Computed values

hcp Tm by PBE+D3 → elastic modulus C33 96.8 GPa, elastic modulus C44 31.8 GPa, elastic modulus C66 32.1 GPa; vs experiment: C33 = 81.5 GPa (ultrasonic velocities at room temperature), C44 = 28.2 GPa (ultrasonic velocities at room temperature)
AlI3 in P21/c by HSE06+D3 → calculated minimum vertical gap between the valence and conduction bands 3.97 eV